compound  symmetry  system  observed  method  average volume per atom [Å³/atom]
orthorhombic CaTiO3  Pnma  under uniaxial strain of -1% in the [001] direction  unstrained CaTiO3 (Pnma): volume = 11.18 Å³/atom (diffraction)  PBEsol  11